DFT results

vdW-DF3-opt1 predicts that CoIn₆Bi₂(101̄0) surface [P6̄2m] (t_film = 20.7 Å) (remark: doubtful: it includes the strain energy of another functional's geometry) has a surface energy per unit area of 0.46 J m⁻².

SevenNet-0 (machine-learned potential) predicts that Si at the Sn position in YRh₅SnP₂ [P4/mmm] (site fraction 1/4) has a substitution energy E_sub of 0.03 eV.

LDA predicts that a (110)-oriented film of SrTcO₃ (film thickness ~10 Å, plane indexed on the ordered lattice, Se replacing the outermost O atoms) has a conduction band minimum below the vacuum level of 4.52 eV.

r²SCAN predicts that the (110) surface of Heusler NbCo2Al [Fm-3m] (4.2 Å film) has a theoretical bandgap energy of 0.00 eV.

GGA-PBEsol predicts that K at the Rb position in RbAuTe [P6₃/mmc] (site fraction 1/8) has a substitution energy E_sub of 0.04 eV.

GGA-PBEsol gives a (110)-oriented film of SrCa₂Al (film thickness ~8 Å, plane indexed on the ordered lattice, Sc replacing the outermost Ca atoms) an average DOS within approximately ±0.2 eV of the Fermi level of 1.444 states/eV per atom.

SevenNet-l3i5 (machine-learned potential) gives K₂MgGeS₄ [I4̄2m] a lowest zone-centre optic mode frequency (negative when imaginary) of 59.86 cm-1.

In experiments on bulk YVO4 (I41/amd), the band gap is 3.78 eV (optical absorption). GGA-PBEsol gives scheelite-type yttrium orthovanadate(101) surface [I4₁/a] (t_film = 13.7 Å) a theoretical bandgap energy of 2.96 eV.